First-principles data

DFT-r2SCAN predicts that interstitial Cl in Ti4Ga2AlGe5 (space group I-4m2, No. 119) (remark: with the framework broken) has a binding energy of a single interstitial Cl atom of -2.57 eV. DFT-r2SCAN predicts that CsGdBeTe3 (space group Cmcm, No. 63) has a shear modulus G of 10 GPa and a Young's modulus E of 25 GPa. DFT-r2SCAN gives the (310) surface of Ba11Sr4PdO16 (space group I4/mmm) (remark: perhaps lowered by a distortion) an E_surf of 0.49 J/m². DFT-r2SCAN gives Sc2HfN3(105) (space group Immm, No. 71) an E_surf of 1.86 J/m². DFT-r2SCAN predicts that a neutral O vacancy in Cu2IrO5 (space group C2/c, No. 15) has a vacancy-induced change in total magnetic moment of 0.22 μ_B. DFT-r2SCAN gives the (11-23) surface of Mg4HgS5 (space group R3m) an E_surf of 0.67 J/m². r2SCAN+U+rVV10 gives Li5Ni2CoMn2O10 (space group P1, No. 1) a shear modulus G of 88 GPa and a Young's modulus E of 219 GPa. DFT-r2SCAN gives Sc23InAl40O96 (space group C222, No. 21) a D_calc of 3.93 g/cc, an E_hull (compound itself excluded from the hull) of 28 meV/atom and an atomisation energy per atom of 6.65 eV per atom. r2SCAN+D4 predicts that NbSeS (space group Pnma, No. 62) has a bulk modulus of 43 GPa. DFT-r2SCAN predicts that a neutral N vacancy in CaHf4N5 (space group I4/m, No. 87) has a vacancy-induced change in total magnetic moment of 0.00 μ_B. DFT-r2SCAN gives ZrAuZn4 (space group P6/mmm, No. 191) a shear modulus G of 46 GPa and a Young's modulus E of 123 GPa. DFT-r2SCAN predicts that a dilute Ge dopant in C15 TiCr2 has a solution energy of Ge relative to its pure element of -0.88 eV, a solution energy of Ge at the solubility limit of 1.13 eV and a ΔV_rel(Ge) of 2.8 Å3. HSE06+D3 gives MoOF3 (space group Imm2, No. 44) a calculated min. direct gap of 2.89 eV, a calculated band gap including spin-orbit coupling of 2.79 eV, a D_calc of 4.20 g/cc and an E_hull (compound itself excluded from the hull) of 16 meV/atom. DFT-HSE06 predicts that KCdAsO4 (space group R-3, No. 148) has a calculated min. direct gap of 4.22 eV. DFT-r2SCAN predicts that yavapaiite-type BaHf(PO4)2 has a shear modulus G of 38 GPa and a Young's modulus E of 95 GPa. DFT-r2SCAN gives BaSiO3 (space group C2/c) a high-frequency dielectric constant ε∞ (r2SCAN) of 2.69. DFT-r2SCAN gives Ba2Pt3 (space group Cmce, No. 64) a shear modulus G of 26 GPa and a Young's modulus E of 70 GPa. DFT-r2SCAN predicts that wurtzite-derived Zn2PN3 has a D_calc of 5.40 g/cc, an E_hull (compound itself excluded from the hull) of -202 meV/atom and an atomisation energy per atom of 3.98 eV per atom. DFT-r2SCAN predicts that Mg3Ir4Sn (space group Pmmm, No. 47) has an E_form of -0.38 eV per atom. DFT-r2SCAN predicts that beta-ZnMoO4 has a high-frequency dielectric constant ε∞ (r2SCAN) of 5.39. r2SCAN+rVV10 predicts that tetragonal SrSnO3 (space group I4/mcm, No. 140) has a D_calc of 6.43 g/cc, an E_hull (compound itself excluded from the hull) of 6 meV/atom and an atomisation energy per atom of 5.35 eV per atom. In experiments on SrSnO3 (orthorhombic, Pnma), the density is 6.56 g/cm³ (powder, X-ray density). r2SCAN+U+rVV10 predicts that CrOCl (space group Pmmn, No. 59) has an area-normalized exfoliation energy of 15.2 meV Å⁻². DFT-r2SCAN predicts that hcp Sc (space group P63/mmc, No. 194) has a volume per atom of 24.9 Å3/atom. When it is measured, the volume is 25.00 Å³/atom (diffraction). HSEsol gives YAg8Ga7Te8S8 (space group P1, No. 1) an E_form of -0.55 eV per atom.